DFT results

According to HSE03, O6RuSr2Ta in P4/mmm has a theoretical E_g of 0.00 eV.
Experiment gives SbSc (Fm-3m) a volume of 25.05 Å³/atom (diffraction). At the SevenNet-0 (machine-learned potential) level, rock salt SbSc in Fm-3m shows a V/N of 25.9 Å^3/atom.
According to LDA, S5Sn3Zn2 in I4/mmm has a heat of formation of -0.55 eV/atom.
Experiment gives GeTe (R3m) a bulk modulus of 38.7 GPa (rhombohedral, ceramic, 300 K, derived from ultrasonic sound velocities). At the PET-OMat-S (machine-learned potential) level, alpha-GeTe in R3m shows an incompressibility of 29 GPa.
At the PBEsol level, NbW2CN2 in Cm shows a V/N of 10.3 Å^3/atom.
According to r2SCAN+D3(BJ)-ATM, PtS2 in P-3m1 (+1.6% biaxial strain in the (0001) plane, other dimensions held) (remark: doubtful: it relaxed to a cell whose proportions differ from the given one's by over 8%) has a strain-induced change in total energy of 7.891 meV per atom and a mean in-plane stress σ_∥ (positive = tensile) of 4.025 GPa.
At the r2SCAN+rVV10 level, WV3SeTe7 in Pm (+0.5% biaxial strain in the (001) plane) shows a DOS near E_F (about ±0.4 eV) of 0.621 states/eV per atom, a strain-induced change in total energy of 0.497 meV per atom and a mean in-plane stress σ_∥ (positive = tensile) of 0.653 GPa.
At the PW91 level, Bi2HgSi in P3m1 shows a DOS near E_F (about ±0.2 eV) of 0.515 states/eV per atom and an average band velocity magnitude at E_F of 4.528 10⁵ m/s.
According to MS2, AlCo6Ta in P-6m2 has a magnetic moment of 0.79 μ_B/atom.
According to optB88-vdW, trigonal Se (-3.6% biaxial strain in the (0001) plane) has a strain-induced change in total energy of 7.689 meV per atom and a mean in-plane stress σ_∥ (positive = tensile) of -1.403 GPa.
At the HSE06 level, a sheet of PbO shows a conduction band minimum below the vacuum level of 1.73 eV.
At the PBEsol level, HfO4Ti in P21/m (+3.6% uniaxial strain along [010]) shows a strain-induced change in total energy of 7.219 meV per atom and a σ_uniaxial (tensile > 0) of 6.147 GPa.